Computed values

SrAl2As2 (space group P6_3/mmc)
functional: r2SCAN meta-GGA
K_0: 61 GPa

Li2CaN (space group P3m1)
functional: r2SCAN meta-GGA
net magnetization: 0.0 μ_B/atom

ordered Sn0.5Ge0.25Si0.25 (space group I-42d), (211) surface
functional: r2SCAN meta-GGA
specific surface energy: 0.9 J m-2

Zn3Ge2Te5 (space group R3m)
functional: r2SCAN+rVV10
mass per unit volume: 5.82 g/cc
energy relative to the most stable decomposition products: 36 meV atom⁻¹
cohesive energy: 2.86 eV per atom

Sr2AlRhO6 (space group P6_3mc), (11-20) surface
functional: r2SCAN meta-GGA
specific surface energy: 1.0 J m-2

SrBeGe (space group P6_3/mmc)
functional: DFT (PBEsol)
net magnetization: 0.0 μ_B/atom

NaAcS2 (space group R-3m)
functional: r2SCAN+rVV10
K_0: 39 GPa

La6O6(O2)5 (space group C2/m)
functional: r2SCAN+rVV10
remark: the magnetic order is undecided
max. atomic moment: 0.32 μ_B
magnetization: 0.07 T
energy by which FM order is favored over the best competing order: -2 meV per magnetic atom

Ruddlesden-Popper Ba2SnO4 (space group I4/mmm)
functional: r2SCAN meta-GGA
volume: 16 Å³ per atom
expt.: volume 16.17 Å³/atom (diffraction)

Ca9N (space group P-3m1), spin-unpolarized
functional: r2SCAN meta-GGA
volume: 36 Å³ per atom

Sc6Ir12Ga2Al3Sn (space group P4/mmm)
functional: r2SCAN meta-GGA
volume: 15 Å³ per atom

LiBeP (space group Pnma)
functional: r2SCAN+rVV10
K_0: 79 GPa

Li4GeC4 (space group P2_1/m)
functional: DFT (PBEsol)
net magnetization: 0.0 μ_B/atom

Cu2MnSnO4 (space group P2/m), (31-1) surface
functional: r2SCAN+U
specific surface energy: 0.9 J m-2

Li3Ag2Zn4 (space group P-3m1), (0001) surface
functional: r2SCAN meta-GGA
specific surface energy: 0.8 J m-2

NaTaO2 (space group P6_3/mmc), temperature: 300
functional: Boltzmann equation in PET-MAD, on a structure that the potential relaxed and DFT didn't
MLIP-BTE fraction of phonon thermal conductivity arising from intermode tunneling at 300 K: 0.26 %
τ_4ph⁻¹/τ_tot⁻¹ for heat-carrying phonons at T = 300 K (machine-learned potential, Boltzmann equation): 7.5 %
phonon mean free path at which the normalized cumulative κ_L reaches 0.5 (BTE with an MLFF, T = 300 K): 67.2 nm
a-axis lattice thermal conductivity at 300 K (BTE, machine-learned potential): 63.05 W/m·K
κ_ph,b (300 K, MLIP + BTE): 63.05 W/m·K
κ_ph ∥ c (300 K, BTE, ML potential): 8.79 W/m·K